Crystal & Symmetry & System & Method & Remark & Result & expt. \\
\hline
NaBaYWO6 & F-43m & - & r2SCAN & - & net magnetic moment μ 0.00 μ_B/atom & - \\
Mg7ZnGa16Si8As32 & I-42m & - & r2SCANh & - & formation energy per atom -0.44 eV/atom & - \\
Hf3Te & I-4 & - & r2SCAN+rVV10 & - & bulk modulus K 126 GPa & - \\
AgMg2GaTe4 & I-42m & - & r2SCAN & - & net magnetic moment μ 0.00 μ_B/atom & - \\
Sc4Al2O & I4/mmm & - & r2SCAN+rVV10 & - & degree of elongation of the equilibrium particle shape 1; Wulff shape flatness 1.47; Wulff area fraction of the main facet family 33 %; average surface energy of the equilibrium crystal shape 1.335 J/m^2; formation energy E_f of 5 nm NPs -0.943 eV/atom; sphericity of the equilibrium crystal shape 0.92 & - \\
SrAl2Te4 & I422 & - & r2SCAN+rVV10 & - & calculated density 4.69 g/cc; ΔE vs. competing phases 13 meV per atom; atomisation energy per atom 3.76 eV/atom & - \\
La3Ag4Al4 & Immm & - & r2SCAN & - & average volume per atom 23.6 Å^3/atom & - \\
Bi3Te2Se & P-3m1 & - & r2SCAN+rVV10 & - & degree of elongation of the equilibrium particle shape 1; Wulff shape flatness 3.13; Wulff area fraction of the main facet family 61 %; average surface energy of the equilibrium crystal shape 0.30 J/m^2; formation energy E_f of 5 nm NPs -0.183 eV/atom; sphericity of the equilibrium crystal shape 0.73 & - \\
Zr3WN6 & Cmc21 & - & r2SCAN & - & calculated density 7.20 g/cc; atomisation energy per atom 6.80 eV/atom & - \\
Mn2Co5SiB2 & P4/mbm & - & r2SCAN & - & shear modulus 132 GPa; elastic modulus 334 GPa & - \\
LaP3O9 & C2221 & - & HSE06 & - & minimum vertical separation between the two lowest conduction bands near the CBM (HSE06, up to 5 eV) 0.33 eV & - \\
CsCl-type OsAl(221) slab & - & - & r2SCAN+rVV10 & - & γ_surf 3.07 J/m^2 & - \\
TiMnPt2 & P4/mmm & - & r2SCAN & - & average volume per atom 14.8 Å^3/atom & - \\
ErNi4In & F-43m & - & r2SCAN & - & average volume per atom 14.0 Å^3/atom & - \\
NaInS2 & R-3m & - & r2SCAN & - & net magnetic moment μ 0.00 μ_B/atom & - \\
Sc2In4O9(01-12) slab & P-3c1 & - & r2SCAN & - & E_vac − E_VBM 6.02 eV & - \\
Au2Bi3 & P63/mmc & - & r2SCAN & - & average volume per atom 27.5 Å^3/atom & - \\
Pr3CuSi2 & Pnma & compare: elements & PBEsol & 4f moments left out & maximum local magnetic moment (PBEsol) 0.00 Bohr magnetons & - \\
Li5As4 & C2/m & Cl interstitial & r2SCAN & with the framework broken & binding energy of a single interstitial Cl atom 1.49 eV & - \\
Mg3BiSb & P3m1 & - & HSE06 & - & computed band-gap energy 0.39 eV & - \\
NbNiGe & Pnma & - & a learned potential, on slabs that it relaxed and DFT didn't & - & mean surface energy γ of the equilibrium morphology (slabs relaxed by ML force field, not by DFT) 2.45 J/m^2; surface area share of the dominant form in the equilibrium morphology (slabs relaxed by ML potential, not DFT) 30 %; flatness of the equilibrium crystal shape from slabs relaxed with a machine-learning potential rather than DFT 1; elongation of the Wulff construction from slabs optimized with a machine learning interatomic potential but not with DFT 1.03; sphericity Ψ of the Wulff construction from slabs optimized with a machine-learned interatomic potential and not with DFT 0.96 & - \\
Cs8Hg7TiH8F48(010) slab & Cm & - & r2SCAN & - & γ_surf 0.18 J/m^2 & - \\
kappa-Zr9Mo4Fe & - & - & r2SCAN & - & calculated density 7.42 g/cc; ΔE vs. competing phases 38 meV per atom; atomisation energy per atom 5.64 eV/atom; Fermi-level density of states 0.94 per eV per atom & - \\
BiSbOS2 & P4/nmm & - & HSE06 & - & computed minimum vertical gap between the valence and conduction bands 0.48 eV & - \\
In2TiO5 & Pnma & - & HSE06 & - & net magnetic moment μ 0.00 μ_B/atom & - \\
SnGe3O8 & P3221 & element: O & r2SCAN & - & average screening contribution to the O 1s shift 2.21 eV & - \\
YAl2 & Fd-3m & - & r2SCAN & - & formation energy per atom -0.58 eV/atom & formation enthalpy = -151 kJ/mol (298 K) \\
FeTaO4 & I41md & - & r2SCAN & - & computed minimum vertical gap between the valence and conduction bands 1.81 eV & - \\
AgZn2AlTe4 & I-4 & - & G0W0@r2SCAN (with r2SCAN's spin-orbit coupling added) & - & computed lowest direct G₀W₀ quasiparticle gap including SOC 1.92 eV; computed energy of the minimum direct gap above Eg in G₀W₀ with SO coupling 0.00 eV & - \\
SrBi2O6 & P-31m & gap: HSE06, wavelength: 589, thickness: 500 & HSE06 (with r2SCAN's spin-orbit coupling added) & - & computed energy gap including spin-orbit interaction 2.83 eV; computed lowest direct gap minus fundamental gap (SOC included) 0.13 eV & optical gap = 2.0 eV (diffuse reflectance) \\
Mg3Al2Ge3 & Pnma & - & r2SCAN & - & formation energy per atom -0.13 eV/atom & - \\
BaSiN2 & Cmce & - & G0W0@r2SCAN & - & computed G₀W₀ gap 4.61 eV & band gap = 4.1 eV (powder, diffuse reflectance) \\